{"formula": "6H-ZnS", "xc": "GGA-PBE", "atomic volume [Å^3/atom]": 20.2, "experimental value": "ZnS (10-layer polytype, P63mc): volume = 19.76 Å³/atom (diffraction)"}
{"formula": "rutile TiO2", "case": "-1% biaxial strain in the (001) plane", "xc": "GGA-PBEsol", "lattice strain perpendicular to the (001) planes [%]": 0.683}
{"formula": "ZrHf2C3", "sg": "P-3m1", "xc": "GGA-PBEsol", "atomic volume [Å^3/atom]": 12.4}
{"formula": "Ga3Al4As7", "sg": "R3m", "case": "R3m order with 43% unlike pairs", "xc": "GGA-PBE", "atomic volume [Å^3/atom]": 23.6}
{"formula": "RbKCd2F6", "sg": "P4/mmm", "xc": "SevenNet-l3i5 (machine-learned potential)", "remark": "without LO-TO splitting", "ω_max(Γ) [1/cm]": 421}
{"formula": "Nb2CN", "sg": "R-3m", "case": "+1.6% uniaxial strain along [0001]", "xc": "GGA-PBE", "atomic volume [Å^3/atom]": 11.2}
{"formula": "In2Ga2As3F3", "sg": "R3", "xc": "PET-MAD-S 1.6 (machine-learned potential)", "atomic volume [Å^3/atom]": 22.2}
{"formula": "V2AgO4", "sg": "I41/amd", "case": "spins ferromagnetic", "xc": "GGA-PBE", "a-axis length [Å]": 6.229, "c lattice constant [Å]": 8.491, "calculated density [g cm⁻³]": 5.520, "average distance from each atom to its closest neighbor [Å]": 2.021}
{"formula": "WMoSe4", "sg": "P-6m2", "xc": "GW (G0W0@PBE)", "calculated direct band gap [eV]": 1.793, "experimental value": "WMoSe4 (alloy, P63/mmc): smallest direct gap = 1.6 eV (80 K, reflectance)"}
{"formula": "ScGa2In3N6", "sg": "Cm", "xc": "PET-MAD-S 1.6 (machine-learned potential)", "E_f [eV atom⁻¹]": -0.56}
{"formula": "Cs2LiSbI6", "sg": "Fm-3m", "case": "+1.5% biaxial strain in the (001) plane", "xc": "r²SCAN", "harmonic average of the effective mass of holes over crystal directions [m_e]": 0.892, "strain energy [meV/atom]": 1.456, "average in-plane stress (tensile positive) [GPa]": 0.344}
{"formula": "19H-SiC", "case": "-1.5% biaxial strain in the (0001) plane", "xc": "PET-MAD-S 1.6+D3(BJ) (machine-learned potential)", "atomic volume [Å^3/atom]": 10.0, "experimental value": "unstrained SiC (P3m1): volume = 10.34 Å³/atom (diffraction)"}